Simulation summary

At the HSE06 level, pyrite-type F2Mg shows a calculated smallest direct gap of 9.330 eV. Measurements on F2Mg (P42/mnm) find an optical gap of 11.8 eV (single crystal).
According to PBE+D4, KZnP (space group P63/mmc) has a calculated smallest direct gap of 0.946 eV.
At the LDA level, InGaAl2As3Sb (space group P21) (at 1.5 GPa) shows a calculated smallest direct gap of 0.623 eV.
According to r2SCAN, MgHg3ZnTe5 (space group Imm2) (-0.75% biaxial strain in the (100) plane) has a calculated smallest direct gap of 0.529 eV.
At the HSE06 level, AuBiO8Te2 (space group P2) (remark: doubtful: the cell's symmetry or starting geometry may have kept it from a lower structure) shows a calculated smallest direct gap of 2.059 eV.
At the LDA level, ordered KBr0.5I0.5 (space group P4/mmm) (sheared by +4.5% between the [100] and [001] axes) shows a calculated smallest direct gap of 3.471 eV.
According to HSE06@PBE, GaAl5P5Sb (space group Cm) (on the lattice of GaAl5P5As) has a calculated smallest direct gap of 1.480 eV.
According to PBEsol, SrI2 (space group Fm-3m) (+3% biaxial strain in the (001) plane) has a calculated smallest direct gap of 2.961 eV.
At the rSCAN level, C2PbSi (space group R3m) (-3% equibiaxial strain in (0001)) shows a calculated smallest direct gap of 0.617 eV.
According to WC, ordered Ga0.5Al0.5As (space group P3m1) has a calculated smallest direct gap of 0.487 eV.
At the PBE level, SiGe (space group Amm2) (+1.2% biaxial strain in the (100) plane) shows a calculated smallest direct gap of 0.364 eV.
At the HSE06@PBE level, Si (space group I-43m) shows a calculated smallest direct gap of 2.005 eV. In experiments on Si (phase not stated), the smallest direct gap is 3.4 eV (4 K).
At the HSE06 level, rock-salt SrTe (space group Fm-3m) (+2.4% uniaxial strain along [001]) shows a calculated smallest direct gap of 2.951 eV. As measured, unstrained SrTe (Fm-3m) has a smallest direct gap of 3.6 eV (optical spectroscopy).
According to RPBE, Cd2PI (space group R3m) (+1.5% biaxial strain in the (0001) plane) has a calculated smallest direct gap of 0.290 eV.
According to optB88-vdW, Cd3S2Se (space group P3m1) has a calculated smallest direct gap of 0.700 eV.
At the SCAN level, O25P6Si5 (space group R-3) (+3.6% equibiaxial strain in (0001)) shows a calculated smallest direct gap of 5.894 eV.